DFT results

## CrFe₄B₂Si (I4/mcm), under an applied pressure of 5 GPa
PBEsol results
lattice parameter a: 5.491 Å
lattice parameter c: 9.918 Å
crystallographic density D_x: 7.221 g cm⁻³
mean nearest-neighbour (NN) spacing: 2.083 Å
minimum first-shell distance around Fe: 2.091 Å
longest Fe bond length in the first coordination shell: 2.130 Å

## muriate of potash
PBEsol results
static dielectric constant ε_0: 5
experiment: static permittivity 4.84 (tabulated)

## Ge₅SiN₈ (R3̄m)
PBEsol results
calculated direct gap E_g,dir: 2.127 eV

## Cu₅ClBr₄ (I4/mmm)
PBEsol+D3 results
ΔE_f: -0.2 eV/atom

## AgBiGe₂P₄ (I4̄), (001)-plane biaxial strain: +2%
PBEsol+D3(BJ) results
density of states within about 0.2 eV of the Fermi energy: 0.172 states/eV per atom

## GaAlAsSb (R3m), on the lattice of GaAlPSb
PBEsol results
hole conductivity effective mass (directional harmonic mean): 0.140 m0

## In₅PAs₄ (I4̄m2)
MACE-MPA-0 (machine-learned potential) results
shear modulus (VRH average): 22.08 GPa
Hill-averaged Young's modulus: 58.53 GPa
c11: 91.86 GPa
c12: 28.37 GPa
c13: 47.29 GPa
c33: 72.57 GPa

## TiGeSi (P2), under an applied pressure of 8 GPa
SCAN results
remark: doubtful
density of states within about 0.4 eV of the Fermi energy: 0.331 states/eV per atom

## Ga₂TeSe (P3̄m1), uniaxially strained by -3.6% along [0001]
HSE06 results
calculated E_gap: 0.8 eV
experiment: GaTe0.5Se0.5 (alloy, monoclinic, C2/m): band gap 1.8 eV (nanostructure, photoluminescence)

## magnesium germanium nitride (P3m1), (0001)-plane biaxial strain: +0.5%
HSE03 results
calculated E_gap: 0.9 eV
experiment: MgGeN2 (Pna21): band gap 4.28 eV (film, optical transmittance)

## HgBi₂ (P6/mmm)
PBE results
B_0: 42 GPa

## cadmium metavanadate (Fm3̄m), under an applied pressure of 10 GPa
PBE results
remark: doubtful: the gap is so narrow that the bands may be crossed or inverted
calculated E_gap: 0.1 eV

## TiNbSi₄ (F222)
MACE-MPA-0 (machine-learned potential) results
shear modulus (VRH average): 122.0 GPa
Hill-averaged Young's modulus: 299.5 GPa

## HfZr₃O₈ (Pmm2), (100)-plane biaxial strain: +2%
PBEsol results
lattice parameter a: 3.525 Å
b-axis lattice constant: 7.299 Å
lattice parameter c: 5.267 Å
crystallographic density D_x: 7.110 g cm⁻³
mean nearest-neighbour (NN) spacing: 2.061 Å
minimum first-shell distance around Zr: 2.054 Å

## Cu2Co3Ni3 (P-4m2)
EAM (force field) results
c44: 108.6 GPa

## CrCo₃Tl₂Se₄ (P4̄m2), shear strain of +1.2% between the [110] and [001] directions
rev-vdW-DF2 results
remark: doubtful
net spin moment: 0.4 Bohr magnetons per atom